Simulation summary

We ran r2SCAN on Mg4Rh2AlSi (space group #187) and found that its calculated band gap is 0.0 eV.
We ran HSE06 on K3Ca2PaTe6 (space group #12) and found that its calculated band gap is 2.3 eV.
When Ni14PdPt (space group #38) is calculated with HSE06, the calculated band gap is 0.0 eV.
We ran HSE06 on α-LiBO2 and found that its calculated band gap is 7.5 eV. As measured, it has an optical gap of 7.56 eV (vacuum-UV transmission cutoff).
We ran HSE06 on FeTeSe (space group #10) and found that its calculated band gap is 0.0 eV.
When YCuSn (space group #194) is calculated with HSE06, the calculated band gap is 0.0 eV.
We ran HSE06 on CaPb2As2 (space group R-3m) and found that its calculated band gap is 0.0 eV.
We ran HSE06 on Na3MnCr2O6 (space group #12) and found that its calculated band gap is 2.9 eV.
When Ni2Rh7Ir2 (space group P-1) is calculated with r2SCAN, the calculated band gap is 0.0 eV.
We ran r2SCAN on BaNi2Ga2 (space group Fddd) and found that its calculated band gap is 0.0 eV.
When Li2AgF4 (space group #15) is calculated with HSE06, the calculated band gap is 3.1 eV.
We ran r2SCAN on Ca5Bi (space group #65) and found that its calculated band gap is 0.0 eV.